r2SCAN gives monoclinic MgLu<sub>2</sub>TiO<sub>6</sub> [P2<sub>1</sub>/c, No. 14] a harmonic mean of the directional hole effective masses of 1.364 m0.
PBEsol predicts that a (100) slab of orthorhombic CdHg<sub>4</sub>Se<sub>3</sub>Te<sub>2</sub> [Imm2, No. 44] (thickness t = 4.5 Å) has an E<sub>vac</sub> − E<sub>CBM</sub> of 4.11 eV.
HLE16 predicts that triclinic In<sub>2</sub>SiO<sub>5</sub> [P-1, No. 2] has a theoretical largest gap near E<sub>F</sub> of 3.390 eV and a theoretical HOMO-LUMO energy gap ΔE<sub>HL</sub> of 3.390 eV.
HSE06 predicts that indium on the aluminum site (In<sub>Al</sub>) (2-fold site) in tetragonal FeAl<sub>5</sub> [I4/mcm, No. 140] (substituted fraction x = 1/40) has a substitution energy of 1.01 eV.
SCAN+rVV10 predicts that LaPdSi [P213] has a DOS near E<sub>F</sub> (about ±0.4 eV) of 0.504 states/eV per atom.
r2SCAN gives a neutral platinum-on-palladium antisite defect (Pt<sub>Pd</sub>) (site 3 of 3) in orthorhombic Fe<sub>4</sub>PtPd<sub>3</sub> [Pmma, No. 51] (32-site supercell) a DOS near E<sub>F</sub> (about ±0.4 eV) of 0.672 states/eV per atom, a near-E<sub>F</sub> spin polarization of -62.27 %, a cell spin magnetic moment of 55.89 μ_B and a highest spin magnetic moment among all atomic sites of 3.309 μ_B.
r2SCAN+rVV10 predicts that phosphorus on the selenium site (P<sub>Se</sub>) (site 2 of 6) in monoclinic MgCd<sub>2</sub>Se<sub>3</sub> [Cm, No. 8] (substituted fraction x = 1/12) (remark: doubtful: the moment doesn't fit the electron count, so bands are partly filled on this k-mesh) has a theoretical largest gap near E<sub>F</sub> of 1.239 eV and a theoretical HOMO-LUMO energy gap ΔE<sub>HL</sub> of 0.000 eV.
HSEsol predicts that Fe2Mo [P63/mmc] has a DOS near E<sub>F</sub> (about ±0.4 eV) of 0.428 states/eV per atom, a near-E<sub>F</sub> spin polarization of 12.67 % and a highest spin magnetic moment among all atomic sites of 2.929 μ_B.
MACE-MPA-0 (machine-learned potential) predicts that monoclinic Ni<sub>4</sub>Au<sub>2</sub>Cu<sub>3</sub> [C2/m, No. 12] has a Voigt–Reuss–Hill shear modulus of 53.65 GPa, a Young's modulus (Voigt–Reuss–Hill average) of 143.9 GPa, a maximum zone-centre phonon frequency ω<sub>max</sub> of the modelled cell of 210.8 cm-1, a Poisson's ratio (Hill) of 0.341, a speed of sound (longitudinal, polycrystalline) of 4.348 km s⁻¹ and an isotropic aggregate V<sub>S</sub> of 2.136 km s⁻¹.
HSE06 predicts that a neutral Ir-on-Cu antisite in Ir7Cu [Fm-3m] (32-atom cell) has a DOS near E<sub>F</sub> (about ±0.4 eV) of 0.660 states/eV per atom.
SG4 predicts that neutral interstitial tin (Sn<sub>i</sub>) in hexagonal Zr<sub>5</sub>AlSn<sub>3</sub> [P6<sub>3</sub>/mcm, No. 193] (36-site supercell) has a DOS near E<sub>F</sub> (about ±0.4 eV) of 0.605 states/eV per atom.
sX-LDA gives a 2D slab of hexagonal PtS<sub>2</sub> (platinum disulphide) [P6<sub>3</sub>mc, No. 186] (2-layer-thick film) (remark: doubtful) an ionization energy of 6.49 eV.
Experiment gives PdSe2 (puckered pentagonal layered, Pbca) a work function of 4.88 eV (film, 20 layers, Kelvin probe force microscopy). HSE06 gives a (11-20) slab of 1T-palladium diselenide (thickness t = 9.4 Å) a work function of 5.04 eV.
HISS predicts that a (110) slab of tetragonal Ti<sub>2</sub>TaBi [P4/mmm, No. 123] (thickness t = 4.9 Å) has a theoretical VBM–CBM gap of 0.00 eV.
r2SCAN predicts that trigonal MgHgBeS<sub>3</sub> [P3m1, No. 156] has a theoretical minimum direct band gap of 1.680 eV.
BEEF-vdW gives orthorhombic Zr<sub>2</sub>IrCo [Cmcm, No. 63] a DOS near E<sub>F</sub> (about ±0.4 eV) of 0.651 states/eV per atom.
HSE06 predicts that hafnium on the molybdenum site (Hf<sub>Mo</sub>) in cubic BaMoO<sub>3</sub> (substituted fraction x = 1/8) has a DOS near E<sub>F</sub> (about ±0.4 eV) of 0.238 states/eV per atom.
r2SCAN+SOC predicts that a neutral platinum vacancy defect (Vac<sub>Pt</sub>) in cubic Rh<sub>3</sub>Pt [Pm-3m, No. 221] (platinum-rich, 32 atoms/cell) has a defect formation energy of 2.11 eV.
SG4 predicts that a neutral niobium vacancy defect (Vac<sub>Nb</sub>) in tetragonal Nb<sub>2</sub>In [I4/mmm, No. 139] (27-site supercell) has a DOS near E<sub>F</sub> (about ±0.4 eV) of 0.928 states/eV per atom.
HISS gives the (010) surface of Ca2Pt2In [C2/c] (5.6 Å film) a work function of 3.36 eV.
BLYP predicts that the (110) surface of Y2CoZn [P4/mmm] (7.2 Å film) has a magnetic moment of 0.00 μB per atom.
PBEsol predicts that tetragonal IrRh<sub>2</sub>Zn [I-4m2, No. 119] has a DOS near E<sub>F</sub> (about ±0.4 eV) of 0.790 states/eV per atom.
HSEsol predicts that a (11-20) slab of hexagonal KHBr<sub>2</sub> [P6<sub>3</sub>/mmc, No. 194] (thickness t = 5.1 Å) has an ionization energy of 7.71 eV.
HSE06 predicts that monoclinic Na<sub>4</sub>Al<sub>2</sub>Sc<sub>2</sub>Te<sub>5</sub>Se<sub>3</sub> [Cm, No. 8] has a harmonic mean of the directional hole effective masses of 0.373 m0 and an energy of mixing ΔE<sub>mix</sub> (reference states: Na<sub>2</sub>AlScTe<sub>4</sub> and Na<sub>2</sub>AlScSe<sub>4</sub>, both in space group P2/m) of 20.51 meV per atom.